Simulation summary

ordered Hf0.5Zr0.5NbO4 (P2/m) (uniaxial [010] strain of +3%, laterally clamped) was studied in GGA-PBE (remark: doubtful: the average over energy may be far from the value at the Fermi level itself, and can even change the other way), where its DOS near EF (about ±0.4 eV) equals 0.642 states/eV per atom.
B2 MgAu was studied in r²SCAN, where its volume per atom equals 17.4 Å³/atom. When it is measured, the volume is 17.48 Å³/atom (diffraction).
Within GGA-PBE, MnP-type NiSi (Pnma) (-1.2% uniaxial strain along [001]) is found to have a volume per atom of 12.2 Å³/atom. As measured, unstrained NiSi (Pnma) has a volume of 12.09 Å³/atom (diffraction).
MgZrTiO5 (Amm2) (+4.5% [100]/[010] shear strain) was studied in HSE, where its computed E_gap equals 4.71 eV.
PdNiSn2 (Pmc21) (+3% uniaxial strain along [010]) was studied in PET-OMat-S (machine-learned potential), where its E_strained − E_unstrained equals 1.967 meV per atom and its σ (uniaxial, tension positive) equals 0.926 GPa.
ZrSn3S4Se4 (P3m1) was studied in optB86b-vdW (remark: doubtful: it includes the strain energy of another functional's geometry), where its formation energy from the elements equals -0.71 eV/atom.
Ta3SiC4 (P-43m) was studied in PET-OMat-S (machine-learned potential) (remark: without LO-TO splitting), where its highest-frequency Γ mode without LO–TO splitting equals 692 cm⁻¹.
ZrTa2Mo3C6 (P2/m) (+0.8% biaxial strain in the (001) plane) was studied in GGA-PBEsol, where its volume per atom equals 10.9 Å³/atom.
Within rVV10, PtGeSe2 (P4mm) is found to have a formation energy from the elements of -0.03 eV/atom.
Within PBE+D3(BJ), ZnSiAsSb (R3m) ((0001) plane strained biaxially by +0.5%) is found to have a DOS near EF (about ±0.2 eV) of 0.327 states/eV per atom and an average Fermi velocity of 4.339 10⁵ m/s.
Within GGA-PBE, Cd5SeTe4 (C2/m) is found to have a volume per atom of 27.9 Å³/atom.
CsCl-type LaMg was studied in PET-OMat-S (machine-learned potential), where its longitudinal sound velocity vl (polycrystalline) equals 3.473 km/s, its transverse elastic wave velocity in the polycrystal equals 1.850 km/s and its elastic Debye temperature θD equals 195.4 K.
Within PET-OMAD-S (machine-learned potential), Pt6GeSi2 (P-6) (remark: without LO-TO splitting) is found to have a highest-frequency Γ mode without LO–TO splitting of 366 cm⁻¹.
Within LAK, AlWN2 (Imm2) is found to have a DOS near EF (about ±0.2 eV) of 0.271 states/eV per atom and an average Fermi velocity of 4.342 10⁵ m/s.
BaAl4 (I4/mmm) ((001) plane strained biaxially by +4.5%) was studied in PBE+D3, where its DOS near EF (about ±0.2 eV) equals 0.335 states/eV per atom, its E_strained − E_unstrained equals 23.91 meV per atom and its average in-plane stress (tensile positive) equals 3.196 GPa.
rock-salt CsH (Fm-3m) was studied in GW (G₀W₀@PBE), where its computed E_gap equals 4.22 eV. Measurements on CsH (Fm-3m) find a band gap of 4.4 eV (at zero pressure).